Simulation summary

formula & symmetry & system & method & remark & result & measured \\
\hline
N$_2$NbSr & R$\bar{3}$m & - & r²SCAN & - & crystal density 6.52 g/cm3; signed distance to the hull of all other phases (positive above) 153 meV per atom; cohesive energy (E$_{coh}$) 5.60 eV atom⁻¹; electronic DOS g(E$_F$) 0.44 per eV per atom & - \\
Σ5(310) symmetric tilt grain boundary of Nb with segregated C and H & - & - & PBE & - & grain boundary energy 0.630 J/m^2; solute segregation energy -0.644 eV per solute; strengthening/embrittling energy (positive if embrittling) -0.187 eV per solute & - \\
Al$_4$FeTc & F222 & - & r²SCAN & - & calculated E$_g$ 0.00 eV & - \\
Al$_2$CaCu & R$\bar{3}$m & - & r²SCAN & - & calculated E$_g$ 0.00 eV & - \\
Ca3AlP3 & Pnma & - & r2SCAN+rVV10 & - & E$_f$ -1.28 eV atom⁻¹ & - \\
LuSbZr & I4/mmm & - & r²SCAN & - & calculated E$_g$ 0.00 eV & - \\
bismuth oxyfluoride & Fddd & - & PBEsol & - & volume per atom 15.4 A^3/atom & BiOF (P4/nmm): volume 14.57 Å³/atom (diffraction) \\
Cu2ThN2 & P-3m1 & (11-21) surface & r²SCAN & perhaps lowered by a distortion & specific surface energy 0.59 J/m^2 & - \\